First-principles data

[r2SCAN+rVV10 shifted to the HSE06 gap] C9H14Br4 (#2): direct absorption edge (α = 1 μm⁻¹) = 4.71 eV, computed E_onset − Eg = 0.07 eV, direct absorption edge (α = 10 μm⁻¹) = 5.44 eV, optical absorption coefficient for vertical transitions at a wavelength of 589 nm = 0.00 per μm, ideal PCE at 0.5 μm absorber thickness (direct transitions only) = 0.0 %
[r2SCAN+U shifted to the HSE06 gap] Fr2Cu3NiF10 (#2): refractive index n (λ → ∞) = 1.55, optical permittivity ε_opt = 2.41, n(589 nm) = 1.57, long-wavelength Δn = 0.044, birefringence at a wavelength of 589 nm = 0.052, Abbe number Vd = 51
[r2SCAN] ScCu5In7 (Imm2): bare conduction-electron plasma energy Ep = 4.75 eV, minimum principal-axis bare plasma energy ħω_p,min = 4.45 eV, lowest-energy plasmon = 12.18 eV, plasmonic figure of merit −ε′/ε″ at 633 nm = 0.29, absorptance averaged over the solar spectrum in the opaque limit = 31 %, daylight transmission at 10 nm thickness = 10 %
[r2SCAN] AuSn2 (#58): mean Bader atomic volume of gold = 26.0 Å³, mean Bader atomic volume of tin = 24.9 Å³
[r2SCAN] Sc2Ni9Sn (#123): volume scaling exponent of the magnetic moment = 1.59, bulk modulus = 169 GPa
[r2SCAN+rVV10] Rb3HIBr (C2/m): ΔE(VB1–VB2) = 0.13 eV
[r2SCAN] Ba3Ca12Mg (#123): worst-axis ρ0λ = 45.4 ×10⁻¹⁶ Ω m²
[r2SCAN] GdSb2O4I (#123), gadolinium-155 Mössbauer spectra: isomer shift δ at the Gd site referred to a source embedded in SmPd3 = 0.53 mm/s, Gd quadrupole interaction eQV_zz = -4.03 mm/s, main component Vzz of the EFG tensor at Gd = -9.15 ×10²¹ V/m², Gd quadrupolar asymmetry parameter ηQ = 0.00
[r2SCAN] MgInSn (#107): Fermi-level density of states g(EF) in the presence of SOC = 0.45 per eV per atom
[r2SCAN] MgNbZnIn (#47): perceptual lightness L* = 74, redness (a*) = 1, b* coordinate in CIELAB colour space = 3, chroma in the CIE L*a*b* colour space = 4
[r2SCAN] Sr2TeF2 (#139): DOS effective mass md* of the conduction band = 1.6 m_0, effective density of states in the conduction band at room temperature = 5.3e+19 cm⁻³, splitting between the lowest and second-lowest conduction bands = 0.58 eV, hole mass = 0.65 m_0, density-of-states mass md* for holes = 5.2 m_0, 300 K effective density of valence-band states NV = 3e+20 cm⁻³
[r2SCAN] NbRuRhAu (#47) (remark: metallic, and in good metals electrons carry most of the heat): Pugh's ratio B/G = 2.05, vl = 5.52 km/s, shear-wave speed cs = 3.00 km/s, mean sound velocity vm = 3.35 km/s, Debye temperature = 402 K, minimum phonon thermal conductivity = 1.0 W m-1 K-1
[r2SCAN] C14 TmOs2: per-atom electron population of the occupied Tm(5d) states = 2.2, mean energy of the filled thulium 5d states measured from the Fermi level = -2.80 eV, per-atom electron population of the occupied Os(5d) states = 6.9, mean energy of the filled osmium 5d states measured from the Fermi level = -3.13 eV
[r2SCAN] SrRh2InSi (P4/nmm): N_4d(EF) of Sr in states/(eV·Sr atom) = 0.24, N_4d(EF) of Rh in states/(eV·Rh atom) = 0.37, N_5s(EF) of In in states/(eV·In atom) = 0.074, N_5p(EF) of In in states/(eV·In atom) = 0.43, N_3p(EF) of Si in states/(eV·Si atom) = 0.27
[r2SCAN+SOC] hafnium tetrachloride (#13): SOC-induced valence-band spin splitting = 0.00 meV, k-linear spin-splitting coefficient of the valence band = 0.00 eV Å, conduction band spin-splitting energy = 0.00 meV, spin-splitting strength α in the conduction band = 0.00 eV Å
[r2SCAN] Sc3ZrZn8 (#156): N_3d(EF) of Sc in states/(eV·Sc atom) = 1.16, N_4d(EF) of Zr in states/(eV·Zr atom) = 1.09, N_3d(EF) of Zn in states/(eV·Zn atom) = 0.014
[r2SCAN] KPa2O5F (#123): hole effective mass in the ab plane = 0.65 m_0, hole eff. mass (c direction) = 4.8 m_0
[r2SCAN] Sc2AgGa9 (P4/mmm): per-atom electron population of the occupied Sc(3d) states = 2.1, mean energy of the filled scandium 3d states measured from the Fermi level = -2.36 eV, per-atom electron population of the occupied Ag(4d) states = 9.7, mean energy of the filled silver 4d states measured from the Fermi level = -5.74 eV, per-atom electron population of the occupied Ga(4s) states = 1.1, mean energy of the filled gallium 4s states measured from the Fermi level = -6.30 eV
[r2SCAN+rVV10] orthorhombic potassium thioantimonate: electron band mass = 1.00 m_0
[r2SCAN] B1 potassium hydride: volume per atom = 23 Å³ per atom [experiment: volume = 23.15 Å³/atom (diffraction)]
[r2SCAN] Sc5GaSb3 (#62): per-atom electron population of the occupied Sc(3d) states = 1.9, mean energy of the filled scandium 3d states measured from the Fermi level = -2.00 eV, per-atom electron population of the occupied Ga(4s) states = 1.3, mean energy of the filled gallium 4s states measured from the Fermi level = -6.48 eV, per-atom electron population of the occupied Ga(4p) states = 2.7, mean energy of the filled gallium 4p states measured from the Fermi level = -2.14 eV
[r2SCAN] Cu2O(SO4) (C2/m): nearest-neighbour S–O distance = 1.46 Å, nearest-neighbour Cu–O distance = 1.88 Å
[r2SCAN+rVV10] K4Na2BiSb (#187): electron band mass = 0.14 m_0
[r2SCAN] CuZnRhF6 (#102): hole effective mass in the ab plane = 41 m_0, hole eff. mass (c direction) = 40 m_0
[r2SCAN+SOC] Na2MgS2 (Ibam): SOC-induced valence-band spin splitting = 0.00 meV, k-linear spin-splitting coefficient of the valence band = 0.00 eV Å, conduction band spin-splitting energy = 0.00 meV, spin-splitting strength α in the conduction band = 0.00 eV Å
[r2SCAN] BaMg2NiGa (#123): real part of the dielectric function at 633 nm = 13, imaginary part of the dielectric constant at a wavelength of 633 nm = 18
[r2SCAN] Ca3MgGa (Cmcm): magnitude of CQ(Ga) = 3.40 MHz, highest ν_NQR(Ga) = 1.70 MHz
[r2SCAN] LaMgZr2 (#99): modulus of elasticity in shear = 27.0 GPa, Young's modulus of elasticity = 69.3 GPa, Poisson's ratio ν = 0.28, ρ = 5.45 g/cm³, bulk modulus = 53.0 GPa, elastic anisotropy index Aᵁ = 1.2
[r2SCAN+U] Fe2ScTiO6 (#146): DOS effective mass md* of the conduction band = 8.9 m_0, effective density of states in the conduction band at room temperature = 6.7e+20 cm⁻³, spacing of the two lowest conduction bands in the spin channel of the CBM = 0.04 eV, spin splitting between the conduction band edges = 0.86 eV, hole mass = 22 m_0, density-of-states mass md* for holes = 19 m_0
[r2SCAN] Mg2Cu2AgZn5 (#127): magnitude of CQ(Cu) = 14.8 MHz, highest ν_NQR(Cu) = 7.59 MHz, main component Vzz of the EFG tensor at Ag = -0.93 ×10²¹ V/m², Ag quadrupolar asymmetry parameter ηQ = 0.00
[r2SCAN] Ni2TiSi (#194) (remark: metallic, and in good metals electrons carry most of the heat): electronic thermal conductivity κe at room temperature estimated using the Wiedemann-Franz law = 19 W m-1 K-1, Pugh's ratio B/G = 1.92, vl = 7.23 km/s, shear-wave speed cs = 4.01 km/s, mean sound velocity vm = 4.47 km/s, Debye temperature = 575 K, minimum phonon thermal conductivity = 1.6 W m-1 K-1
[r2SCAN+rVV10] AsP (#12): N_4s(EF) of As in states/(eV·As atom) = 0.007, N_4p(EF) of As in states/(eV·As atom) = 0.049, N_3p(EF) of P in states/(eV·P atom) = 0.041